Calculated properties

Q: What does r2SCAN+U+rVV10 give for RbCuCoCl5 (P1, No. 1)?
A: The mean atomic volume is 24.8 Å³ per atom.

Task: estimate the r2SCAN+rVV10 result for Sr2RhN (P4/mmm, No. 123).
Answer: mean atomic volume 26.8 Å³ per atom

Q: What does DFT (r2SCAN) give for Ba2AlSi (Amm2, No. 38)?
A: The mean atomic volume is 34.8 Å³ per atom.

Task: estimate the DFT (r2SCAN) result for CuZr2Se4 (Fd-3m, No. 227).
Answer: mean atomic volume 23.1 Å³ per atom

Q: What does r2SCAN+rVV10 give for Cs2NaP7 (P21/c, No. 14)?
A: The mean atomic volume is 28.9 Å³ per atom.

Q: What does r2SCAN+U give for RbNpF6 (R-3, No. 148)?
A: The mean atomic volume is 17.2 Å³ per atom.

Q: What does DFT (r2SCAN) give for Y3Mg3PtAl2 (P-62m, No. 189)?
A: The mean atomic volume is 22.9 Å³ per atom.

Task: estimate the r2SCAN+U result for NiCrSbO6 (P42nm, No. 102).
Answer: mean atomic volume 10.3 Å³ per atom

Task: estimate the DFT (r2SCAN) result for EuZn5 (P6/mmm, No. 191).
Answer: mean atomic volume 17.5 Å³ per atom
Experiment gives it a volume of 18.42 Å³/atom (diffraction).

Task: estimate the DFT (r2SCAN) result for ZrPdAg (I4mm, No. 107).
Answer: mean atomic volume 18.0 Å³ per atom

Q: What does DFT (r2SCAN) give for Ti2Rh3In2 (R-3m, No. 166)?
A: The mean atomic volume is 17.1 Å³ per atom.

Q: What does DFT (r2SCAN) give for HoPdGe (Imm2, No. 44)?
A: The mean atomic volume is 19.1 Å³ per atom.

Q: What does r2SCAN+rVV10 give for Na2CaNpBr8 (P2/m, No. 10)?
A: The mean atomic volume is 32.1 Å³ per atom.

Task: estimate the DFT (r2SCAN) result for Hf2Co3Ru (R-3m, No. 166).
Answer: mean atomic volume 14.4 Å³ per atom

Task: estimate the r2SCAN+rVV10 result for BaAs (C2/m, No. 12).
Answer: mean atomic volume 33.0 Å³ per atom

Q: What does DFT (r2SCAN) give for Ni3AsSe (Pmc21, No. 26)?
A: The mean atomic volume is 14.8 Å³ per atom.